LAK predicts that Ca6Se3O2 (space group C2/m) (biaxial ε_∥ = +1%, (001) plane) has a calculated minimum direct band gap of 0.904 eV. HSE06 hybrid DFT gives CdCu2GeSe2S2 (space group P1) a calculated minimum direct band gap of 1.359 eV. GW (G0W0 from HSE06) gives chalcopyrite magnesium silicon nitride (under 5 GPa pressure) a calculated minimum direct band gap of 5.446 eV. In experiments on MgSiN2 (Pna21), the smallest direct gap is 6.35 eV (film, optical transmittance). M06-HF predicts that SnMgPSb (space group I2_12_12_1) has a calculated minimum direct band gap of 4.781 eV. MN12-SX predicts that Zr2HfS3Se3 (space group P3m1) (constrained to the TiZr2S3Se3 lattice) has a calculated minimum direct band gap of 2.134 eV. DD-PBE0 predicts that NaScSe2 (space group P-3m1) has a calculated minimum direct band gap of 2.837 eV. DFT (PBEsol) predicts that Bi6Cd4O13 (space group Amm2) (constrained to the Ca4Bi6O13 lattice) has a calculated minimum direct band gap of 1.958 eV. rev-vdW-DF2 predicts that NSe (space group C2/c) (under 2 GPa pressure) has a calculated minimum direct band gap of 1.369 eV. r²SCAN0 gives CsNO3 (cesium nitrate) (space group Pmmn) (+2% biaxial strain in (100), no Poisson relaxation) a calculated minimum direct band gap of 6.344 eV. r2SCAN meta-GGA predicts that NbLaBa2O6 (space group C2/m) (under uniaxial strain of -2% in the [100] direction) has a calculated minimum direct band gap of 3.745 eV. Hartree-Fock predicts that W2InRbO8 (space group P-3m1) has a calculated minimum direct band gap of 14.38 eV. evGW@r²SCAN gives Zn3Mg2O5 (space group Cm) (constrained to the Cd2Zn3O5 lattice) a calculated minimum direct band gap of 3.778 eV. In experiments on Zn0.6Mg0.4O (alloy, wurtzite, P63mc), the optical gap is 4.35 eV (film, 298 K, direct-gap plot, excitonic edge, barrier layer, optical transmittance). HSE12s+SOC predicts that AlIn3Se6 (space group R3) (constrained to the In3AlS6 lattice) has a calculated minimum direct band gap of 2.047 eV. HSE06 hybrid DFT gives Pb2CaTe3 (space group Immm) a calculated minimum direct band gap of 1.870 eV. B3LYP gives antifluorite magnesium silicide (biaxial ε_∥ = -1.5%, (110) plane) a calculated minimum direct band gap of 2.994 eV, an E_strain of 4.187 meV per atom and an average in-plane stress (tensile positive) of -2.143 GPa. As measured, unstrained Mg2Si (fluorite, Fm-3m) has a smallest direct gap of 2.1 eV (Γ15 to Γ1 transition, from optical spectra). GW (G0W0 from HSE06) gives Al3ScN4 (space group Amm2) (biaxial ε_∥ = +2%, (010) plane) a calculated minimum direct band gap of 4.781 eV. HSE06 hybrid DFT predicts that InHg2RbSe4 (space group I222) (constrained to the CsHg2InSe4 lattice) has a calculated minimum direct band gap of 2.499 eV. HISS+SOC predicts that LiHg2TlTe2Se2 (space group C2) has a calculated minimum direct band gap of 0.722 eV. r2SCAN meta-GGA gives MgZrN2 (space group I41/amd) (-3% biaxial strain in the (001) plane) a calculated minimum direct band gap of 1.073 eV. LAK predicts that GaInN2 (space group R-3m) (under 6 GPa pressure) has a calculated minimum direct band gap of 1.657 eV. Experimentally, In0.5Ga0.5N (alloy, wurtzite, P63mc) has a band gap of 1.75 eV (film, 295 K, optical absorption). HSE06 hybrid DFT gives Li3AlP2 (space group Ibam) a calculated minimum direct band gap of 2.432 eV and a directionally averaged hole effective mass (harmonic mean) of 0.440 m_e. In experiments on Li3AlP2 (orthorhombic, Cmce), the band gap is 2.75 eV (approximate value). r²SCAN+rVV10 predicts that HgCd3S2Te2 (space group R3m) (remark: doubtful: the gap is so narrow that the bands may be crossed or inverted) has a calculated minimum direct band gap of 0.052 eV. r²SCAN+D3(BJ)-ATM predicts that YNa3P2O8 (space group C2/m) has a calculated minimum direct band gap of 5.617 eV. HSE06 hybrid DFT predicts that Zn2CdMgO4 (space group Cmmm) (sheared by +2.25% between the [010] and [001] axes) has a calculated minimum direct band gap of 2.521 eV, an E_strain of 0.993 meV per atom and a shear stress τ of 1.345 GPa. rVV10 gives 3R-tungsten disulfide (sheared by +2.25% between the [11-20] and [0001] axes) a calculated minimum direct band gap of 1.759 eV. Experiment gives unstrained WS2 (3R, R3m) a smallest direct gap of 2.06 eV (77 K, A exciton transition energy, exciton binding not added). HSE06 hybrid DFT predicts that zinc-blende gallium antimonide (sheared by +1.2% between the [001] and [110] axes) has a calculated minimum direct band gap of 0.752 eV, an E_strain of 0.592 meV per atom and a shear stress τ of 0.544 GPa. When unstrained GaSb (F-43m) is measured, the band gap is 0.67 eV (298 K). HSE06 hybrid DFT gives Ge2CN4 (space group Aea2) a calculated minimum direct band gap of 5.269 eV. PBE0-1/3 predicts that Rh2O3(II)-type indium(III) oxide (+3% biaxial strain in (010), no Poisson relaxation) has a calculated minimum direct band gap of 3.711 eV, an E_strain of 27.71 meV per atom and an average in-plane stress (tensile positive) of 11.34 GPa. Experiment gives unstrained In2O3 (Ia-3) a band gap of 2.93 eV (single crystal, photoelectron spectroscopy). DFT (PBEsol) predicts that Pb3ZnMg2Se3Te3 (space group Cm) (constrained to the Mg2ZnCd3Se3Te3 lattice) has a calculated minimum direct band gap of 0.551 eV. r2SCAN meta-GGA predicts that GaAl2N3 (space group P4/nmm) (at 5 GPa) has a calculated minimum direct band gap of 3.229 eV. Measurements on GaAl2N3 (alloy, P63mc) find a band gap of 4.87 eV (film, optical transmittance and reflectance). HISS+SOC gives Na3H2At (space group I4/mmm) (biaxial ε_∥ = +1%, (001) plane) a calculated minimum direct band gap of 4.277 eV. r2SCAN meta-GGA predicts that LaK2RbBr6 (space group R3) (constrained to the RbK2LaI6 lattice) has a calculated minimum direct band gap of 4.353 eV.